Compound & Symmetry & System & measured & Theory & Remark & Result \\
\hline
AgGa3As2Se2 & P-4m2 & Pb substituting for Ga (next to 2 As and 2 Se), 1 in 12 & - & BLYP & doubtful: it includes the strain energy of another functional's geometry & ΔE_sub 1.09 eV \\
Ta4Rh5In & P4/mmm & (110) surface, 8.1 Å film & - & HSE06 & - & work function 4.48 eV \\
silicon & P21/m & (100)-oriented surface, d_slab = 14.2 Å, hydrogen termination & - & revTPSS & - & VBM depth below vacuum 5.01 eV \\
InS & Pnnm & Zr substituting for In, 1 in 16 & undoped InS (Pnnm): band gap 1.9 eV (single crystal, 300 K, optical measurements) & HSE06 & doubtful: it relaxed to a cell whose proportions differ from the given one's by over 8% & calculated widest band gap in the vicinity of the Fermi level 1.376 eV; calculated HOMO-LUMO gap 0.000 eV \\
Ag2Zn5Al & I4/mmm & Ag_Al^× center, 32-atom supercell, referenced to the pure elements & - & PET-OMAD-S (machine-learned potential) & - & defect formation enthalpy ΔH_f -0.26 eV \\
Ta4NbW11Ge4Si28 & I4mm & - & - & mBEEF & - & DOS within ~0.4 eV of E_F 0.227 states/eV per atom \\
NiBi2F8 & - & Pb_Bi center in a sheet, 1 of 6 replaced & - & PBEsol & not the ground state & work function 7.56 eV \\
Zr2TiAu & P4/mmm & Zr_Ti^× center, 32-atom supercell, referenced to the pure elements & - & r2SCAN & - & defect formation enthalpy ΔH_f 0.02 eV \\
CoAuSn4 & - & (10-10) film, about 8 Å thick ({211} on the underlying cubic axes), with Bi for the outermost Sn & - & optB86b-vdW & doubtful: a label or description may not fit the structure that was computed & DOS within ~0.2 eV of E_F 0.531 states/eV per atom \\
Al5As4Sb & Imm2 & V_As^× center (site 1 of 2), 30-atom supercell, referenced to the pure elements & - & r2SCAN+rVV10 & - & defect formation enthalpy ΔH_f 4.32 eV \\
In3GaP2Sb2 & R3m & Zn_Ga center, 1 of 4 replaced & - & LDA & - & DOS within ~0.4 eV of E_F 0.130 states/eV per atom \\
Pt3AgCu8 & C2/m & (001) surface, 6.4 Å film & - & EAM (force field) & doubtful: the cells may differ in a second way, such as a distortion that only some of them made, so their differences needn't come from the stated change & E_surf 2.03 J/m2 \\
La2PdAgGe2 & P-6m2 & (11-20)-oriented surface, 8.8 Å slab & - & HSE06 & - & DOS within ~0.2 eV of E_F 0.636 states/eV per atom \\
Y3IrCuNiAl3 & P-6 & - & - & AM05 & - & volume per atom 18.5 Å³/atom \\
LaRh2P2 & P3221 & Rh_i^× center, 30-atom simulation cell & - & HSE06 & - & DOS within ~0.4 eV of E_F 0.338 states/eV per atom \\
La2SbO2 & I4/mmm & (101)-oriented surface, 7.7 Å slab & - & PBEsol & doubtful: the cells may differ in a second way, such as a distortion that only some of them made, so their differences needn't come from the stated change & E_surf 0.74 J/m2 \\
Ir2PdSi2 & P4/mbm & V_Si^× center, 40-atom simulation cell & - & r2SCAN & - & mean outward NN displacement Δr around the defect -0.011 Å; maximum atomic displacement in the host lattice 0.149 Å \\
Na4FeO3 & Cc & H_i^× center, 48-atom simulation cell & - & GW (G₀W₀@r2SCAN) & doubtful & calculated widest band gap in the vicinity of the Fermi level 1.220 eV \\
IrCo5 & P-62m & (10-10)-oriented surface, 15.1 Å slab & - & PET-OMat-S (machine-learned potential) & - & E_surf 2.49 J/m2 \\
MgLaNi2Si2 & P-3m1 & - & - & WC & - & DOS within ~0.2 eV of E_F 0.635 states/eV per atom \\
Sc3InO2 & Pmmn & Cd_In center, 1 of 4 replaced & - & optB86b-vdW & - & DOS within ~0.4 eV of E_F 0.354 states/eV per atom \\
MoMnNi14 & P4/mmm & Cu substituting for Ni (site 1 of 5), 1 in 28 & - & PBEsol & - & ΔE_sub -0.10 eV \\
magnesium orthogermanate & I41/amd & Mo_Ge center, 1 of 4 replaced & Mg2GeO4 (spinel, Fd-3m): optical gap 5.1 eV (film, spectroscopic ellipsometry) & PBEsol+SOC & - & calculated widest band gap in the vicinity of the Fermi level 3.122 eV; calculated HOMO-LUMO gap 0.000 eV \\
Pd8InAl2 & C2/m & (100)-oriented surface, 19.3 Å slab & - & r2SCAN & - & work function 4.51 eV \\
Co4CuNi3P4 & I-42m & - & - & vdW-DF2 & doubtful: it includes the strain energy of another functional's geometry & ΔE_mix vs. P4/nmm CoNiP and P4/nmm CoCuP 4.231 meV per atom \\
CaMg3Zn & P21/m & (001)-oriented surface, 7.8 Å slab & - & HSEsol & doubtful: it includes the strain energy of another functional's geometry & E_surf 0.71 J/m2 \\
Sr3RhN3 & P63/m & - & - & LDA & - & DOS within ~0.4 eV of E_F 0.632 states/eV per atom \\
TaNb2P3 & Cm & H_i^× center, 48-atom supercell, referenced to the pure elements & - & PBEsol & doubtful: it relaxed to a cell whose proportions differ from the given one's by over 8% & defect formation enthalpy ΔH_f -0.28 eV \\
MnPtSe4 & C2/m & - & - & rVV10 & not the ground state & net spin moment 0.46 μB per atom \\
In4AlP4As & I-4m2 & (100)-oriented surface, 6.2 Å slab & - & HSE06 & - & VBM depth below vacuum 5.46 eV \\
LaCu2P2 & I4/mmm & - & - & LDA & doubtful: it includes the strain energy of another functional's geometry & E_f -0.77 eV per atom \\
D019 MoIr3 & - & - & - & revTPSS & - & DOS within ~0.4 eV of E_F 0.645 states/eV per atom \\